DFT results

| crystal | symmetry | system | method | remark | result | experiment |
|---|---|---|---|---|---|---|
| Mg2Zn3SeTe4 | No. 44 | - | LDA | - | density 4.972 g cm⁻³; mean distance to the closest neighbouring atom 2.602 Å; lattice parameter a 4.272 Å; unit-cell parameter b 4.292 Å; unit-cell edge length c 30.38 Å; average of the 4 shortest interatomic distances from the Mg site 2.691 Å | - |
| Zn2SeTe | No. 160 | - | PBEsol | - | density 5.579 g cm⁻³; mean distance to the closest neighbouring atom 2.487 Å; lattice parameter a 4.142 Å; unit-cell edge length c 20.27 Å; average of the 4 shortest interatomic distances from the Zn site 2.538 Å | - |
| B2 TiAu | No. 221 | - | PBEsol | - | density 12.11 g cm⁻³; mean distance to the closest neighbouring atom 2.794 Å; lattice parameter a 3.226 Å; average of the 8 shortest interatomic distances from the Au site 2.794 Å | a = 3.254 Å (diffraction) |
| HgZnO2 | No. 156 | - | PBE | - | density 8.275 g cm⁻³; mean distance to the closest neighbouring atom 2.071 Å; lattice parameter a 3.397 Å; unit-cell edge length c 17.95 Å; average of the 4 shortest interatomic distances from the O site 2.152 Å | - |
| VPd3 | No. 221 | - | PBE | not the ground state | density 10.39 g cm⁻³; mean distance to the closest neighbouring atom 2.756 Å; lattice parameter a 3.897 Å; average of the 12 shortest interatomic distances from the V site 2.756 Å | - |
| HfZrN2 | No. 187 | - | PBE | - | density 10.37 g cm⁻³; mean distance to the closest neighbouring atom 2.282 Å; lattice parameter a 3.172 Å; unit-cell edge length c 5.468 Å; average of the 6 shortest interatomic distances from the Zr site 2.293 Å | - |
| Mg2AsF | No. 160 | - | PBE | - | density 3.101 g cm⁻³; mean distance to the closest neighbouring atom 2.263 Å; lattice parameter a 4.400 Å; unit-cell edge length c 13.66 Å; average of the 4 shortest interatomic distances from the F site 2.404 Å | - |
| Ba2PSbO6 | Fm-3m | - | LDA | - | density 6.784 g cm⁻³; mean distance to the closest neighbouring atom 2.017 Å; lattice parameter a 8.002 Å; average of the 2 shortest interatomic distances from the O site 2.001 Å | - |
| Hg4SSeTe2 | No. 25 | - | PBE | - | density 9.324 g cm⁻³; mean distance to the closest neighbouring atom 2.845 Å; lattice parameter a 4.099 Å; unit-cell parameter b 6.073 Å; unit-cell edge length c 8.359 Å; average of the 6 shortest interatomic distances from the Hg site 2.966 Å | - |
| Mg4VN4 | No. 215 | (110)-plane biaxial strain: -1.2% | PBEsol | - | density 3.160 g cm⁻³; mean distance to the closest neighbouring atom 2.030 Å; min. N–1NN distance 1.973 Å; d_max from N to its first coordination shell 2.137 Å; ε⊥ (normal to the (110) plane) 0.861 % | - |
| ReSSe | P-6m2 | - | PBE+D3(BJ) | - | density 9.169 g cm⁻³; mean distance to the closest neighbouring atom 2.466 Å; lattice parameter a 3.176 Å; unit-cell edge length c 12.33 Å; average of the 6 shortest interatomic distances from the Re site 2.466 Å | - |
| NbWO5 | No. 47 | - | PBEsol | - | density 6.305 g cm⁻³; mean distance to the closest neighbouring atom 1.914 Å; lattice parameter a 3.822 Å; unit-cell parameter b 3.864 Å; unit-cell edge length c 12.72 Å | - |
| A15 Mo3Ga | Pm-3n | -1.5% uniaxial strain along [001] | r²SCAN | - | density 9.914 g cm⁻³; mean distance to the closest neighbouring atom 2.530 Å; min. Mo–1NN distance 2.434 Å; d_max from Mo to its first coordination shell 3.029 Å; mean transverse strain ε_trans 0.364 % | - |
| Ba2NdIn | No. 225 | - | PBE | - | density 5.348 g cm⁻³; mean distance to the closest neighbouring atom 3.775 Å; lattice parameter a 8.719 Å; average of the 8 shortest interatomic distances from the Ba site 3.775 Å | - |
| WTaS2Te2 | No. 6 | - | PBE+D3(BJ) | - | density 8.516 g cm⁻³; mean distance to the closest neighbouring atom 2.544 Å; lattice parameter a 5.940 Å; unit-cell parameter b 3.369 Å; unit-cell edge length c 13.40 Å; β (conventional cell) 95.86 ° | - |
| Na2ZnSnO4 | No. 1 | - | PBEsol | - | density 5.287 g cm⁻³; mean distance to the closest neighbouring atom 2.140 Å; lattice parameter a 6.280 Å; unit-cell parameter b 7.225 Å; unit-cell edge length c 7.227 Å | - |
| MnZnSe2 | No. 8 | - | PBEsol | - | density 5.054 g cm⁻³; mean distance to the closest neighbouring atom 2.438 Å; lattice parameter a 6.838 Å; unit-cell parameter b 4.019 Å; unit-cell edge length c 7.029 Å; β (conventional cell) 108.8 ° | Zn0.5Mn0.5Se (alloy, wurtzite, P63mc): density 4.7869 g/cm³ (X-ray density, X-ray diffraction) |
| Cd3BN3 | No. 123 | - | PBEsol | - | density 6.958 g cm⁻³; mean distance to the closest neighbouring atom 1.894 Å; lattice parameter a 3.308 Å; unit-cell edge length c 8.508 Å; mean distance between the Cd site and its first-shell neighbors 2.376 Å | - |
| half-Heusler TiNiSi | - | - | PBEsol | - | density 5.316 g cm⁻³; mean distance to the closest neighbouring atom 2.390 Å; lattice parameter a 5.521 Å; average of the 4 shortest interatomic distances from the Si site 2.390 Å | - |
| CdSnO3 | No. 155 | - | r²SCAN | - | density 7.132 g cm⁻³; mean distance to the closest neighbouring atom 2.112 Å; lattice parameter a 5.586 Å; unit-cell edge length c 14.43 Å; average of the 6 shortest interatomic distances from the Cd site 2.341 Å | CdSnO3 (perovskite type, Pnma): density 7.615 g/cm³ (X-ray cell volume) |
| alpha-Sn | - | -0.8% strain applied along the [001] axis | PBE | - | density 5.361 g cm⁻³; mean distance to the closest neighbouring atom 2.880 Å; min. Sn–1NN distance 2.880 Å; d_max from Sn to its first coordination shell 2.880 Å; mean transverse strain ε_trans 0.272 % | unstrained Sn (grey tin, Fd-3m): density 5.75 g/cm³ (293 K) |
| SrCaSnZrO6 | No. 216 | - | r²SCAN | - | density 5.272 g cm⁻³ | - |
| GaTaC2 | No. 186 | - | PBEsol | - | density 8.687 g cm⁻³; mean distance to the closest neighbouring atom 2.024 Å; lattice parameter a 3.440 Å; unit-cell edge length c 10.25 Å; average of the 4 shortest interatomic distances from the Ta site 2.043 Å | - |
| BaIr2B2 | No. 139 | - | PBEsol | - | density 10.44 g cm⁻³; mean distance to the closest neighbouring atom 2.377 Å; lattice parameter a 3.918 Å; unit-cell edge length c 11.26 Å; average of the 4 shortest interatomic distances from the B site 2.113 Å | a = 3.935 Å |
| ZnSiP2 | Ama2 | - | PBE | - | density 3.308 g cm⁻³; mean distance to the closest neighbouring atom 2.271 Å; lattice parameter a 7.660 Å; unit-cell parameter b 7.649 Å; unit-cell edge length c 10.65 Å | ZnSiP2 (I-42d): density 3.35 g/cm³ (298 K, pycnometry) |
| SrCaTa2O6 | No. 44 | - | LDA | - | density 7.891 g cm⁻³; mean distance to the closest neighbouring atom 2.095 Å; lattice parameter a 5.589 Å; unit-cell parameter b 7.845 Å; unit-cell edge length c 5.621 Å; average of the 6 shortest interatomic distances from the Ta site 2.007 Å | - |
| RbLiBi2O4 | C2 | - | PBE | - | density 5.702 g cm⁻³; mean distance to the closest neighbouring atom 2.176 Å; lattice parameter a 7.396 Å; unit-cell parameter b 10.04 Å; unit-cell edge length c 5.823 Å; β (conventional cell) 129.3 ° | - |
| SiWO5 | Pm | - | PBEsol | - | density 5.117 g cm⁻³; mean distance to the closest neighbouring atom 1.740 Å; lattice parameter a 5.004 Å; unit-cell parameter b 3.259 Å; unit-cell edge length c 6.282 Å; β (conventional cell) 112.4 ° | - |
| HfTiSe4 | No. 65 | pressure: 6 GPa | r²SCAN | - | density 6.592 g cm⁻³; mean distance to the closest neighbouring atom 2.515 Å; min. NN distance for Ti 2.476 Å | - |
| NbSiC2 | No. 160 | - | PBE | - | density 4.858 g cm⁻³; mean distance to the closest neighbouring atom 1.968 Å; lattice parameter a 3.208 Å; unit-cell edge length c 16.69 Å; average of the 4 shortest interatomic distances from the Nb site 2.085 Å | - |
| TiC | No. 186 | - | PBEsol | - | density 4.315 g cm⁻³; mean distance to the closest neighbouring atom 2.023 Å; lattice parameter a 3.528 Å; unit-cell edge length c 8.549 Å; average of the 4 shortest interatomic distances from the Ti site 2.066 Å | TiC (Fm-3m): density 4.94 g/cm³ (theoretical density) |
| Ta6PtAl | No. 200 | - | PBE | - | density 15.48 g cm⁻³; mean distance to the closest neighbouring atom 2.669 Å; lattice parameter a 5.196 Å; average of the 14 shortest interatomic distances from the Ta site 3.019 Å | - |